{"formula": "PbCa2Br6", "sg": "P-31m", "xc": "HSE12", "computed direct band gap [eV]": 4.938}
{"formula": "ordered Hf0.75Ti0.25S0.5Se1.5", "sg": "C2", "case": "nanosheet, 2-layer slab", "xc": "HSE06+D3", "computed direct band gap [eV]": 0.921}
{"formula": "RbGeSbBr6", "sg": "P312", "xc": "rev-vdW-DF2", "computed direct band gap [eV]": 2.664}
{"formula": "ordered Sn0.6Ge0.4S0.4Se1.6", "sg": "Cm", "case": "nanosheet, 1-layer slab", "xc": "rVV10", "computed direct band gap [eV]": 0.244}
{"formula": "Ba2NF", "sg": "R-3m", "xc": "r2SCAN+D3(BJ)", "computed direct band gap [eV]": 1.169}
{"formula": "SrLi2Se2", "sg": "P-3m1", "case": "(11-20) surface, t_film = 6.4 Å", "xc": "GGA-PBEsol", "computed direct band gap [eV]": 2.436}
{"formula": "SbSeCl", "sg": "P3m1", "xc": "HSE06+D3(BJ)", "computed direct band gap [eV]": 1.468}
{"formula": "K2HgCl4", "sg": "C2/m", "case": "(001) surface, 20.6 Å film", "xc": "HSE", "computed direct band gap [eV]": 4.151}
{"formula": "WSTe", "sg": "Pmma", "xc": "TASK", "computed direct band gap [eV]": 1.361}
{"formula": "Al2Ge2O7", "sg": "C2/c", "case": "(001) surface, t_film = 4.6 Å", "xc": "HSE06@PBE", "computed direct band gap [eV]": 5.155}
{"formula": "AlSCl", "sg": "P3m1", "case": "nanosheet, 1-layer slab", "xc": "r²SCAN", "computed direct band gap [eV]": 4.472}
{"formula": "CuYCaTe3", "sg": "P21/m", "xc": "HSE12s", "computed direct band gap [eV]": 1.189}
{"formula": "PdRb2F6", "sg": "Fm-3m", "case": "(111) surface, t_film = 4.9 Å", "xc": "sX-LDA", "computed direct band gap [eV]": 5.336}
{"formula": "GaAlBAs3", "sg": "Cm", "case": "(010) surface, 9.4 Å film", "xc": "sX-LDA", "computed direct band gap [eV]": 1.407}
{"formula": "CaZn2Sb2", "sg": "P-3m1", "case": "(10-11) surface, 6.8 Å film", "xc": "r²SCAN", "computed direct band gap [eV]": 1.092, "experimental value": "bulk CaZn2Sb2 (P-3m1): band gap 0.26 eV (polycrystal, thermal gap from the Seebeck maximum)"}
{"formula": "ordered Sc2CS0.5Se0.5", "sg": "P-6m2", "case": "(11-20) surface, t_film = 8.6 Å", "xc": "r²SCAN", "computed direct band gap [eV]": 0.640}